Computed values

[DFT-r2SCAN] VAg2PO6 (C2/m, monoclinic), biaxial ε∥ = -2%, (010) plane: longest center-to-vertex distance in the V coordination polyhedron = 1.690 Å, relative change in the (010) interplanar spacing = 0.989 %
[DFT-HSE06] M'-TaYO4 (P2/c, monoclinic): a-axis length = 5.111 Å, lattice parameter b = 5.475 Å, unit-cell edge length c = 5.291 Å, crystal density = 7.538 g cm⁻³, average nearest-neighbor distance ⟨dNN⟩ = 1.971 Å, lattice angle β of the conventional cell = 96.51 °; vs expt.: a = 5.11, c = 5.292 Å (XRD, on the paper's own axes); TaYO4 (M' monoclinic, P2/c): density = 7.55 g/cm³ (lightly doped phosphor)
[HISS+SOC] BaPbSO6 (P312), on the lattice of RaPbSO6: min. optical phonon freq. at Γ (imag. as negative) = 84.82 cm^-1
[MACE-MPA-0 (machine-learned potential)] indium yttrium telluride (InYTe2) (R3m, rhombohedral): Hill shear modulus = 17.21 GPa, polycrystalline Young's modulus (Hill) = 42.40 GPa, elastic stiffness coefficient c11 = 50.61 GPa, elastic stiffness coefficient c12 = 15.28 GPa, elastic stiffness coefficient c13 = 13.42 GPa, elastic stiffness coefficient c33 = 51.82 GPa
[r2SCAN+D3(BJ)] indium aluminum telluride (InAlTe3) (C2/m, monoclinic): electron band mass = 0.43 m₀
[OFR2] NbPt intermetallic (Pmma, orthorhombic): average volume per atom = 16.0 Å³/atom
[HISS] rubidium lithium zinc fluoride (RbLiZnF6) (P312, trigonal) (remark: doubtful: the run may have ended in a false, metastable or unconverged electronic or spin state; without LO-TO splitting): highest phonon wavenumber at q = 0 (without LO–TO splitting) = 778 cm^-1
[DFT-HSE06] barium lanthanum selenide (BaLa2Se3) (P-3m1, trigonal), under +3.6% shear between [11-20] and [0001]: min. optical phonon freq. at Γ (imag. as negative) = 65.14 cm^-1
[DFT-PBEsol] rubidium thallium chloride (Rb3TlCl4) (I4/mmm, tetragonal), biaxial ε∥ = +1.5%, (100) plane (remark: without LO-TO splitting): highest phonon wavenumber at q = 0 (without LO–TO splitting) = 133 cm^-1
[optB88-vdW] anatase TiO2: average volume per atom = 11.6 Å³/atom; vs expt.: volume = 11.36 Å³/atom (diffraction)
[mBJ] CsKPdH2 (I4mm): reciprocal of the direction-averaged inverse hole effective mass = 2.222 m₀
[DFT-r2SCAN] SrRhGe3 (I4mm), at 7.5 GPa: dilatation ΔV/V = -6.939 %
[HSE12] NbRu2 intermetallic (Fd-3m, cubic): theoretical Eg = 0.00 eV
[AM05] Zr3Rh intermetallic (Pm-3n, cubic): average volume per atom = 19.2 Å³/atom
[DFT-HSE06] iron niobium oxide (FeNbO4) (F222, orthorhombic): theoretical Eg = 2.85 eV; vs expt.: FeNbO4 (alloy, Pbcn): band gap = 2.08 eV (photoelectrochemical spectral response)
[r2SCAN+D3(BJ)] Zn2SeTe (P-4m2), +1% uniaxial strain along [001]: average volume per atom = 25.3 Å³/atom
[HSE06+D3] BBr3 (P63/m): average volume per atom = 34.8 Å³/atom; vs expt.: volume = 30.65 Å³/atom (diffraction)
[DFT-HSE06] AlGa4P2N2Sb (Imm2, orthorhombic): electronic DOS in a window of about ±0.4 eV centered on the Fermi energy = 0.080 states/eV per atom
[HISS] Al2BeTe3Se (P1, triclinic), +3% [100] uniaxial strain, lateral dimensions fixed: theoretical Eg = 2.75 eV
[PET-OMAD-S+D3(BJ) (machine-learned potential)] LiPbBi intermetallic (P4/nmm, tetragonal): elastic stiffness coefficient c44 = 6.50 GPa, Voigt-Reuss-Hill Poisson ratio ν_VRH = 0.352, longitudinal sound speed in the polycrystalline material = 2.557 km s⁻¹, polycrystalline shear wave velocity = 1.220 km s⁻¹, Debye temperature derived from elastic moduli = 140.1 K
[DFT-r2SCAN] BaGeS2 (Pm, monoclinic): enthalpy of formation = -1.38 eV per atom
[MACE-MPA-0 (machine-learned potential)] ordered Mg2In0.5Ga0.5NbN4 (Pm, monoclinic): min. optical phonon freq. at Γ (imag. as negative) = 98.18 cm^-1
[DFT-PBEsol] Ta2ZnAl intermetallic (I4/mmm, tetragonal): theoretical Eg = 0.00 eV
[vdW-DF-cx] InPCl6 (P312, trigonal) (remark: without LO-TO splitting): highest phonon wavenumber at q = 0 (without LO–TO splitting) = 346 cm^-1